Computed values

tetragonal HfSnO4 in I41/a, under 8 GPa / DFT-LDA / computed min. direct gap: 3.326 eV
orthorhombic AlB3N3P in Imm2, under 1.5 GPa / rev-vdW-DF2 / electron effective mass m*: 0.55 m_0
NbN in Fm-3m / DFT-LDA / electronic density of states near the Fermi level (within about 0.2 eV): 0.477 states/eV per atom
orthorhombic Hf3GeO8 in Cmmm / r²SCAN / first-shell O bond distance (max.): 2.540 Å
wurtzite InP in P63mc / GFN1-xTB (tight binding) / polycrystalline shear modulus in the Voigt-Reuss-Hill approximation: 25.72 GPa / aggregate Young's modulus Y (VRH): 68.50 GPa / energy relative to zinc blende: 12.64 meV per atom / ν_VRH: 0.331 / Vickers hardness (empirical model): 3.884 GPa / speed of sound (longitudinal, polycrystalline): 4.744 km/s [observed: InP (F-43m): Young's modulus = 89 GPa, Poisson's ratio = 0.36; InP (sphalerite, F-43m): Knoop hardness = 5.25 GPa (H15 load); InP (zincblende, F-43m): shear modulus = 36.5 GPa (isotropic polycrystal average), longitudinal speed of sound = 5.13 km/s (300 K)]
trigonal Pd4Au3Ag2Sn3 in P-3m1, -1.2% (11-20) biaxial strain / GGA-PBEsol / electronic density of states near the Fermi level (within about 0.4 eV): 0.390 states/eV per atom / total energy per atom referenced to zero strain: 2.648 meV per atom / direction-averaged in-plane stress σ_ip (positive for tension): -2.182 GPa
rhombohedral SbNi2AlO6 in R3, +2% biaxial strain parallel to (0001), zero out-of-plane strain / GGA-PBE / computed electronic band gap: 0.76 eV
rosiaite-type PbSb2O6 / RPBE / V/N: 16.2 Å³ per atom [observed: volume = 14.49 Å³/atom (diffraction)]
orthorhombic Ca3Zn4Sb4 in Immm / PET-OMAD-S (machine-learned potential) / E_f: -0.48 eV atom⁻¹
hexagonal Zr2Mn3Fe9As7 in P-6 / GGA-PBE / E_f: -0.30 eV atom⁻¹
triclinic LiMnO2 in P-1, -3% (001) biaxial strain / HSE / net magnetization: 0.00 μ_B/atom
orthorhombic AlTaO4 in Pnc2 / SevenNet-l3i5 (machine-learned potential) / polycrystalline shear modulus in the Voigt-Reuss-Hill approximation: 83.52 GPa / aggregate Young's modulus Y (VRH): 220.0 GPa / ν_VRH: 0.317 / speed of sound (longitudinal, polycrystalline): 6.560 km/s / speed of sound (shear waves, polycrystal): 3.397 km/s / θ_D^el: 518.7 K